DFT results

Within PBE, ordered Mg0.5Cd0.5S (R3m) (+1% isotropic strain within the (0001) plane) is found to have a computed minimum direct energy gap of 1.840 eV.
CaZrO2Se (P4/mmm) was studied in HSE06, where its computed minimum direct energy gap equals 3.621 eV.
ordered Sn0.5Si0.5O2 (C2) (-2% isotropic strain within the (001) plane) was studied in PBE, where its computed minimum direct energy gap equals 2.887 eV.
Within PBEsol, Cs2Te (P63/mmc) is found to have a computed minimum direct energy gap of 1.759 eV. Experimentally, Cs2Te (Pnma) has a band gap of 3.3 eV.
Within HSE06, ordered ScIn0.5Ga0.5O3 (R3) (+1.5% isotropic strain within the (0001) plane) is found to have a computed minimum direct energy gap of 4.506 eV.
ordered Mg0.5Zn0.5O (R-3m) (-4.5% isotropic strain within the (0001) plane) was studied in HSE06@PBE, where its computed minimum direct energy gap equals 5.122 eV. In the lab, Mg0.5Zn0.5O (alloy, P63mc) shows a band gap of 4.5 eV (film).
AgP2 (silver diphosphide) (P2_1/c) (+1.5% shear, axes [001] and [010]) was studied in PBE0, where its computed minimum direct energy gap equals 2.034 eV.
C3Si (P-4m2) was studied in rSCAN, where its computed minimum direct energy gap equals 2.175 eV.